compound & space group & system & measured & method & remark & computed VBM–CBM gap [eV] \\
\hline
niobium nitride & - & slab model of the (11-20) surface, with a thickness of about 8 Å & - & DFT-PBEsol & - & 0.00 \\
cobalt disilicide & - & slab model of the (111) surface, approximately 12 Å thick, with Ta on the outermost Si sites & - & DFT (LDA) & - & 0.00 \\
Na2TaNbO6 & #146 & - & - & r²SCAN+D3(BJ) & - & 4.80 \\
Cd3Hg3S3Te2Se & #157 & - & - & DFT-r2SCAN & doubtful: the gap is so narrow that the bands may be crossed or inverted & 0.11 \\
MgPb3O4 & #107 & 2D sheet, 1-layer & - & vdW-DF-C09 & - & 2.83 \\
chalcopyrite BeSiAs2 & I-42d & (110) surface, 11.3 Å film & - & HSE06@PBE & - & 1.08 \\
alpha-SnSe & Pnma & sheet, 3 layers & SnSe (alpha phase monolayer, staggered black-phosphorus type, Pnma): band gap 2.12 eV (monolayer, film, 4.2 K, scanning tunneling spectroscopy) & HSE06@PBE & - & 1.14 \\
Cu2SnS3 & Cc & (010) surface, 17.1 Å film & - & HSE03 & - & 0.65 \\
MgTaNbO6 & #102 & (100) surface plane, 7.2 Å thick film & - & DFT-PBEsol & - & 2.55 \\
WTeO6 & #4 & - & - & DFT-PBE & - & 0.31 \\
ZrSiC2 & #160 & (11-20) surface plane, 9.9 Å thick film & - & DFT (LDA) & - & 0.75 \\
Y2AlGaO6 & #148 & - & - & WC & - & 4.98 \\
In3AsSb2 & Imm2 & (010) surface, 6.9 Å film & - & PBE0+D3(BJ) & - & 1.61 \\
magnesium telluride & #181 & - & MgTe (phase not stated): band gap 3.49 eV & HSE06@PBE & - & 2.47 \\
alpha-LiBi & - & - & band gap 0 eV (α, L1_0, a metal, no gap) & RPBE & - & 0.00 \\
TiSiN2O & #9 & (010) surface plane, 11.6 Å thick film & - & DFT-PBE & - & 1.84 \\
SrCaSnPbO6 & I-4 & - & - & SCAN & - & 1.27 \\
ordered Cd0.5Mg0.5Te & #156 & - & - & HSE06@PBE & - & 1.94 \\
Mg2AsI & #160 & - & - & HSE06@PBE & - & 1.52 \\
tantalum pentoxide & #59 & - & Ta2O5 (phase not stated): band gap 3.9 eV & HSE06@PBE & - & 4.00 \\
w-indium nitride & - & (10-10) surface plane, 6.1 Å thick film & bulk InN (wurtzite, P63mc): band gap 0.7 eV (298 K, approximate) & DFT-HSE06 & - & 1.36 \\
Ge2PBr & #31 & 2D sheet, 2-layer stack & - & DFT-PBE & - & 1.17 \\
ordered Sn0.5Ge0.5Se & #26 & - & - & LDA (VWN) & - & 0.56 \\
ZrSSe & #160 & 2D sheet, 3-layer stack & ZrSSe (P-3m1): band gap 1.46 eV (single crystal, n-type, approximate) & PBE+D3(BJ) & - & 0.23 \\
GeSn2S3Se3 & #8 & - & - & PBE0@PBE & - & 1.87 \\
Ga3AsBi2 & Imm2 & (010) surface, 6.5 Å film & - & DFT-PBEsol & - & 0.00 \\
ZrHf3O8 & Cmmm & - & - & HSE06@PBE & - & 5.65 \\
Cd2HfSiO6 & Cm & - & - & GW (G0W0@PBE) & - & 3.28 \\
sodium thioarsenate & #114 & (001) surface plane, 14.4 Å thick film & - & rev-vdW-DF2 & - & 1.62 \\
orthorhombic sodium tetrafluoroborate & - & (001) surface plane, 10.3 Å thick film & - & HSE06@PBE & - & 10.05 \\
GeSi2N4 & #11 & (010) surface plane, 4.4 Å thick film & - & PBE+D3(BJ) & - & 0.64 \\
sodium bismuth sulfide & #166 & (11-20) surface plane, 4.1 Å thick film & NaBiS2 (alloy, Fm-3m): band gap 1.4 eV (nanostructure, optical absorption) & DFT-HSE06 & - & 3.06 \\